r2SCAN meta-GGA run on Ni₂GaP (space group P2₁/c, No. 14) finished: interband part of Im ε(ω) at a photon energy of 0.5 eV = 57, interband part of Im ε(ω) at a photon energy of 0.75 eV = 37, interband part of Im ε(ω) at a photon energy of 1 eV = 26, interband part of Im ε(ω) at a photon energy of 1.25 eV = 26, interband part of Im ε(ω) at a photon energy of 1.5 eV = 24, interband part of Im ε(ω) at a photon energy of 2 eV = 20
r2SCAN meta-GGA run on PdRh₂Te₂ (space group Ibam, No. 72) finished: Te 5p electron count per atom (filled states) = 3.9, Te 5p-band center vs. EF (occupied states) = -4.79 eV
r2SCAN meta-GGA run on LaPt₂GeSb (space group P2₁/m, No. 11) finished: bulk modulus B0 = 126 GPa
r²SCAN+rVV10 run on Sb (space group I41/amd) finished: electric field gradient Vzz at Sb = 1.21 ×10²¹ V/m², Sb quadrupolar asymmetry parameter ηQ = 0.00, unsigned quadrupole coupling constant (QCC) of Sb = 15.9 MHz, frequency of the uppermost Sb NQR line = 4.78 MHz; vs expt.: Sb (R-3m): quadrupole coupling = 71.613 MHz (for Sb, for ¹²¹Sb, at 298 K, by nuclear quadrupole resonance, on a polycrystal), NQR frequency = 21.51 MHz (for Sb, for ¹²¹Sb, at room temperature, by pulsed nuclear quadrupole resonance, on a powder)
r²SCAN+rVV10 shifted to the HSE06 gap run on C₁₈H₁₄O₂S₂ (space group P1̄, No. 2) finished: direct absorption edge (α = 10 μm⁻¹) = 1.62 eV, η_max of an ideal 0.5 μm thick solar cell (direct transitions only) = 22.6 %
r2SCAN meta-GGA run on MgPtAl₃ (space group P2₁/m, No. 11) finished: unscreened Drude plasma energy = 5.53 eV, lowest of the three principal unscreened plasma energies = 4.68 eV, lowest bulk plasmon energy = 16.74 eV, LSPR quality factor −ε′/ε″ (λ = 633 nm) = 0.50, solar absorptance of an opaque sample = 32 %, daylight transmittance of a 10 nm film = 20 %
HSE06 hybrid DFT run on Ba₆P₂O (space group P2₁/c, No. 14) finished: calculated bandgap = 0.00 eV
r2SCAN meta-GGA run on C14 Laves phase NbFe₂ (space group P6₃/mmc, No. 194) finished: Fermi-level density of states = 0.88 per eV per atom
r2SCAN meta-GGA run on Cu₅Au₄Al (space group P1̄, No. 2) finished: ε1 at 633 nm = -11, absorptive part ε2 of the complex permittivity for 633 nm light = 5.7
r²SCAN+rVV10 run on K₃CrS₃ (space group C2/m, No. 12) finished: electric field gradient Vzz at Cr = -0.59 ×10²¹ V/m², Cr quadrupolar asymmetry parameter ηQ = 0.63, unsigned quadrupole coupling constant (QCC) of Cr = 2.13 MHz, frequency of the uppermost Cr NQR line = 1.13 MHz
r2SCAN meta-GGA run on ZrCrAl₄ (space group Pmma, No. 51) finished: Fermi-level density of states = 0.39 per eV per atom
r2SCAN meta-GGA run on MgRuRh₆ (space group P4/mmm, No. 123) finished: hyperbolic bandwidth = 0.00 eV, avg. Im ε_inter for λ from 800 to 2500 nm = 91
r2SCAN meta-GGA run on Ag3SiCl2F6 (space group C2/m) finished: ρλ along the worst axis = 136 ×10⁻¹⁶ Ω m², charge-current spin polarization Pj = -70 %
r2SCAN meta-GGA run on Ba₃Al₁₁ (space group Immm, No. 71) finished: Ba 5p electron count per atom (filled states) = 5.9, Ba 5p-band center vs. EF (occupied states) = -13.29 eV, Al 3p electron count per atom (filled states) = 2.3, Al 3p-band center vs. EF (occupied states) = -2.76 eV
r2SCAN meta-GGA run on Ba2ZnF6 (space group Cmce) finished: bulk modulus divided by modulus of rigidity = 2.38, compressional wave velocity = 4.44 km s⁻¹, transverse wave speed cT = 2.30 km s⁻¹, average speed of sound = 2.58 km s⁻¹, Debye temperature = 311 K, minimum lattice thermal conductivity = 0.82 W/(m·K)
r2SCAN meta-GGA run on SrMg₂Pd (space group Cmcm, No. 63) finished: ε1 at 633 nm = -10, absorptive part ε2 of the complex permittivity for 633 nm light = 7.7
r²SCAN+rVV10 run on NiMnSe₄ (space group P2/m, No. 10) finished: plasma frequency = 2.30 eV, √⟨v_F²⟩ = 3.57 ×10⁵ m/s, λ × ρ0 = 34.2 ×10⁻¹⁶ Ω m², smallest principal plasma frequency = 2.10 eV, maximum plasma energy ħω_p = 2.40 eV, ρλ product along the best axis = 30.6 ×10⁻¹⁶ Ω m²
r2SCAN meta-GGA run on CaCu4Ga (space group Cmmm) finished: mean net atomic charge of Ca from Bader analysis = 1.39 e, mean net atomic charge of Cu from Bader analysis = -0.31 e, mean net atomic charge of Ga from Bader analysis = -0.14 e
r2SCAN meta-GGA run on LaCuAlGe₂ (space group I4̄m2, No. 119) finished: closest Al–Ge contact distance = 2.54 Å, closest Cu–Ge contact distance = 2.54 Å, closest La–Ge contact distance = 3.22 Å
r2SCAN meta-GGA run on B2 NdMg (remark: metallic, and in good metals electrons carry most of the heat) finished: electronic part of the thermal conductivity at 300 K derived from the electrical resistivity via the W–F law = 12 W/(m·K), bulk modulus divided by modulus of rigidity = 1.65, compressional wave velocity = 3.84 km s⁻¹, transverse wave speed cT = 2.22 km s⁻¹, average speed of sound = 2.47 km s⁻¹, Debye temperature = 237 K, minimum lattice thermal conductivity = 0.48 W/(m·K)
r2SCAN meta-GGA run on ThNiSi (space group I4₁md, No. 109) finished: plasma frequency = 3.03 eV, √⟨v_F²⟩ = 2.99 ×10⁵ m/s, λ × ρ0 = 16.8 ×10⁻¹⁶ Ω m², smallest principal plasma frequency = 2.69 eV, maximum plasma energy ħω_p = 3.19 eV, ρλ product along the best axis = 15.0 ×10⁻¹⁶ Ω m²
r²SCAN+rVV10 run on Ni₅AsSe₂ (space group I4/mmm, No. 139) finished: ρλ along the worst axis = 61.0 ×10⁻¹⁶ Ω m², charge-current spin polarization Pj = 40 %
r2SCAN meta-GGA run on LaMg2PtAu (space group I4mm) finished: closest Mg–Pt contact distance = 2.71 Å, closest Mg–Au contact distance = 2.76 Å, closest La–Pt contact distance = 3.21 Å
r2SCAN meta-GGA run on CaMgRu₂Ge₂ (space group P4mm, No. 99) finished: unscreened Drude plasma energy = 2.50 eV, lowest of the three principal unscreened plasma energies = 1.01 eV, lowest bulk plasmon energy = 17.36 eV, solar absorptance of an opaque sample = 52 %, daylight transmittance of a 10 nm film = 29 %, hyperbolic bandwidth = 0.05 eV
r2SCAN meta-GGA run on CuInCr₄S₈ (space group F4̄3m, No. 216) finished: unsigned quadrupole coupling constant (QCC) of In = 8.22 MHz, frequency of the uppermost In NQR line = 1.37 MHz, electric field gradient Vzz at Cr = 0.49 ×10²¹ V/m², Cr quadrupolar asymmetry parameter ηQ = 0.53, unsigned quadrupole coupling constant (QCC) of Cr = 1.77 MHz, frequency of the uppermost Cr NQR line = 0.927 MHz
r²SCAN + SOC run on MgTi₂O₅ (space group C2/c, No. 15) finished: bandgap (r2SCAN, SOC included) = 3.16 eV; vs expt.: MgTi2O5 (Cmcm): band gap = 3.6 eV (298 K)
r²SCAN+rVV10 shifted to the HSE06 gap run on C₈H₁₂CuN₂O₈S₂ (space group P2₁/c, No. 14) finished: direct absorption edge (α = 1 μm⁻¹) = 4.40 eV, calculated optical absorption onset relative to Eg = 0.17 eV, direct absorption edge (α = 10 μm⁻¹) = 4.46 eV, 589 nm absorption coefficient due to k-conserving transitions = 0.00 per μm, η_max of an ideal 0.5 μm thick solar cell (direct transitions only) = 0.0 %
r2SCAN meta-GGA run on Mg₃ZrAg₄ (space group P4/mmm, No. 123) finished: Zr 4d electron count per atom (filled states) = 3.2, Zr 4d-band center vs. EF (occupied states) = -1.63 eV, Ag 4d electron count per atom (filled states) = 9.8, Ag 4d-band center vs. EF (occupied states) = -5.29 eV
HSE06 hybrid DFT run on C₁₄H₁₅NO₂ (space group Aea2, No. 41) finished: calculated bandgap = 3.38 eV
HSE06 hybrid DFT run on Tl2Mn3O8 (space group C2/m) finished: calculated bandgap = 0.59 eV
r2SCAN meta-GGA run on CoNiRh₂ (space group I4̄m2, No. 119) finished: ΔEf = 0.03 eV per atom
r2SCAN meta-GGA run on Sr2Pd5Sb3 (space group Ibam) finished: Fermi-level density of states = 0.57 per eV per atom